How well do first-principles methods describe TlSe (I4/mcm)?

Lattice constant a
- calculated, LDA: 7.821 Å
- experiment: 8.036 Å (TlSe type (tI16))

Density
- calculated, LDA: 8.934 g/cm³
- calculated, HSE06+D3: 8.74 g/cm³
- experiment: 8.15 g/cm³ (tetragonal)

Formation energy
- calculated, LDA: -0.234 eV/atom
- calculated, HSE06+D3: -0.339 eV/atom
- calculated, PET-OMAD-S (machine-learned potential): -0.248 eV/atom
- experiment: -61.3 kJ/mol, or -0.318 eV/atom (formation enthalpy, 298 K)
- experiment: -61 kJ/mol, or -0.316 eV/atom (formation enthalpy, α, 298.15 K, electrochemical cell)
- experiment: -14.57 kcal/mol, or -0.3159 eV/atom (formation enthalpy, 298 K)

Band gap
- calculated, LDA: 0.00 eV
- calculated, HSE06+D3: 0.32 eV
- calculated, SCAN: 0.00 eV
- experiment: 0.74 eV (298 K)
- experiment: 0.75 eV (tetragonal)
- experiment: 0.74 eV
- experiment: 0.73 eV (tetragonal, single crystal, indirect, optical absorption)

Lattice constant c
- calculated, LDA: 6.888 Å
- experiment: 7.01 Å (tetragonal)
- experiment: 7.014 Å